Computed values

HfZr4Ti3Si8 (Pm), +0.75% biaxial strain in the (001) plane
functional: PBE
lattice parameter a: 6.883 Å
lattice constant b: 3.769 Å
c-axis lattice parameter: 10.38 Å
theoretical density: 5.621 g cm⁻³
mean NN distance: 2.567 Å
distance from titanium to the closest atom in its first coordination shell: 2.596 Å

NaCuO (I4/mmm), +1% biaxial strain in the (001) plane
functional: PBEsol
lattice parameter a: 8.836 Å
c-axis lattice parameter: 4.666 Å
theoretical density: 3.739 g cm⁻³
mean NN distance: 2.003 Å
distance from sodium to the closest atom in its first coordination shell: 2.351 Å
longest Na–neighbour distance in the first coordination sphere: 2.392 Å
measured: unstrained NaCuO (I4/mmm): a = 8.861, c = 4.666 Å (diffraction)

Al3B5N8 (Pmm2, orthorhombic), at 0.5 GPa
functional: rev-vdW-DF2
lattice parameter a: 5.450 Å
lattice constant b: 6.152 Å
c-axis lattice parameter: 4.825 Å
theoretical density: 2.536 g cm⁻³
mean NN distance: 1.518 Å
distance from boron to the closest atom in its first coordination shell: 1.388 Å

HfSSe (P3m1, trigonal)
functional: PBE+D3(BJ)
lattice parameter a: 3.656 Å
c-axis lattice parameter: 5.925 Å
theoretical density: 7.011 g cm⁻³
mean NN distance: 2.579 Å
distance from hafnium to the closest atom in its first coordination shell: 2.534 Å
longest Hf–neighbour distance in the first coordination sphere: 2.668 Å